DFT results

Task: estimate the PBE result for fcc Au.
Answer: volume per atom 17.9 Å³/atom
In experiments on Au (Fm-3m), the volume is 16.88 Å³/atom (293 K, diffraction).

Q: What does PBEsol give for a 2D form of ordered W₀.₅Mo₀.₅O₃ (in-plane uniaxial ε = -2%, ⊥ shortest lattice translation) (remark: doubtful)?
A: The EA is 7.88 eV.

Q: What does PET-OMat-S (machine-learned potential) give for monoclinic Co₂Ni₂GeSi₃ (space group Pm) ((001) plane strained biaxially by +2.4%)?
A: The ΔE vs. the undeformed cell is 11.14 meV/atom and the half-trace of the in-plane stress tensor (compression negative) is 5.828 GPa.

Task: estimate the r2SCAN result for rhombohedral NiAl (space group R-3m).
Answer: enthalpy of formation -0.40 eV atom⁻¹
In experiments on NiAl (Pm-3m), the formation enthalpy is -117.6 kJ/mol (298 K, solid alloy from solid Ni and Al).